delafossite cuprous ferrite
functional: PBEsol+SOC
density of electronic states g(E) within roughly 0.4 eV on either side of the Fermi level: 0.819 states/eV per atom
largest on-site spin moment: 3.653 μB
maximum on-site orbital magnetic moment (absolute value): 0.036 μB
measured: ordered moment = 4.4 μB (for Fe, by neutron diffraction)

NbNiP2 (space group P6_3/mmc)
functional: r²SCAN
density of electronic states g(E) within roughly 0.4 eV on either side of the Fermi level: 0.385 states/eV per atom

VTi2N3 (space group P2_1/m)
functional: optB88-vdW
density of electronic states g(E) within roughly 0.4 eV on either side of the Fermi level: 0.512 states/eV per atom

NbHf4C2N3 (space group C2/m)
functional: r²SCAN
density of electronic states g(E) within roughly 0.4 eV on either side of the Fermi level: 0.274 states/eV per atom